## Ti4Sb3Te [P63/mmc, no. 194]
r2SCAN meta-GGA results
shear modulus: 48 GPa
Young's modulus: 121 GPa

## Zr5Al13Ge2 [I-4, no. 82]
r2SCAN meta-GGA results
shear modulus: 84 GPa
Young's modulus: 201 GPa

## MgTiMo(PO4)3 [R3c, no. 161]
r2SCAN+U+rVV10 results
shear modulus: 50 GPa
Young's modulus: 134 GPa

## AlCr2VO6 [R3, no. 146]
r2SCAN meta-GGA results
shear modulus: 108 GPa
Young's modulus: 281 GPa

## SrB2O2S2 [Pbcn]
r2SCAN meta-GGA results
shear modulus: 17 GPa
Young's modulus: 44 GPa

## arsenic selenide (As2Se3) [Pna21, no. 33]
r2SCAN+D4 results
shear modulus: 7 GPa
Young's modulus: 18 GPa
measured: As2Se3 (amorphous): shear modulus = 7 GPa (solid-like (unrelaxed) modulus of the glass); As2Se3 (amorphous, glass): Young's modulus = 18.3 GPa

## SrNiTeO6 [P312, no. 149]
r2SCAN+U results
shear modulus: 55 GPa
Young's modulus: 141 GPa

## Mn4VN5 [I-4]
r2SCAN meta-GGA results
shear modulus: 53 GPa
Young's modulus: 141 GPa

## Ta3Al2C2 [R-3m, no. 166]
r2SCAN meta-GGA results
shear modulus: 112 GPa
Young's modulus: 281 GPa

## Mg3Pt5B [P-62m, no. 189]
r2SCAN meta-GGA results
shear modulus: 52 GPa
Young's modulus: 140 GPa

## La23GdCu7AuO48 [P1, no. 1]
r2SCAN+U results
shear modulus: 52 GPa
Young's modulus: 136 GPa

## Ni6Al2O9 [P-31m, no. 162]
r2SCAN+U results
shear modulus: 111 GPa
Young's modulus: 280 GPa

## CsSe4S5 [P-1, no. 2]
r2SCAN+rVV10 results
shear modulus: 6 GPa
Young's modulus: 14 GPa

## Zr2GeIrTe2 [P-4m2, no. 115]
GGA-PBEsol results
shear modulus: 48 GPa
Young's modulus: 125 GPa

## Li7BiS2 [C2/m, no. 12]
r2SCAN+rVV10 results
shear modulus: 26 GPa
Young's modulus: 62 GPa

## Y7V8O24 [P1, no. 1]
r2SCAN meta-GGA results
shear modulus: 92 GPa
Young's modulus: 239 GPa

## TaWC [P4/nmm]
r2SCAN meta-GGA results
shear modulus: 168 GPa
Young's modulus: 427 GPa

## Hf10C9 [P-1, no. 2]
r2SCAN meta-GGA results
shear modulus: 178 GPa
Young's modulus: 422 GPa

## Ni5Ta11O32 [Cmmm, no. 65]
r2SCAN meta-GGA results
shear modulus: 95 GPa
Young's modulus: 247 GPa

## NaLiLa6Co4Zn2B4 [P4mm, no. 99]
r2SCAN+rVV10 results
shear modulus: 31 GPa
Young's modulus: 75 GPa

## Pt4CuAg2Au5 [Amm2, no. 38]
r2SCAN meta-GGA results
shear modulus: 40 GPa
Young's modulus: 110 GPa

## CsCu3Co4Ge2O12 [P321, no. 150]
r2SCAN+U results
shear modulus: 43 GPa
Young's modulus: 112 GPa

## Cd3Si2Se6 [P-31c, no. 163]
r2SCAN+rVV10 results
shear modulus: 20 GPa
Young's modulus: 53 GPa

## ordered Ga0.5Al0.5Te [P63mc, no. 186]
r2SCAN+rVV10 results
shear modulus: 16 GPa
Young's modulus: 41 GPa

## Ru3Al2Si [Cmmm, no. 65]
r2SCAN meta-GGA results
shear modulus: 132 GPa
Young's modulus: 335 GPa

## HfCu2Si2 [Cmcm, no. 63]
r2SCAN meta-GGA results
shear modulus: 86 GPa
Young's modulus: 216 GPa

## V4Rh16Zn19Ge [Pm, no. 6]
r2SCAN meta-GGA results
shear modulus: 69 GPa
Young's modulus: 183 GPa

## Sc6InSe2S7 [C2/m, no. 12]
r2SCAN meta-GGA results
shear modulus: 23 GPa
Young's modulus: 54 GPa

## KClF [I4/mmm, no. 139]
r2SCAN meta-GGA results
shear modulus: 9 GPa
Young's modulus: 24 GPa

## CsW9N12 [P-62m, no. 189]
r2SCAN meta-GGA results
shear modulus: 64 GPa
Young's modulus: 165 GPa

## Gd2S3-type scandia
r2SCAN meta-GGA results
shear modulus: 82 GPa
Young's modulus: 213 GPa
measured: Sc2O3 (Ia-3): shear modulus = 90.5 GPa (on a polycrystal), Young's modulus = 227.6 GPa (sonic resonance)

## CsCuMo2O8 [P-3]
r2SCAN+U results
shear modulus: 17 GPa
Young's modulus: 39 GPa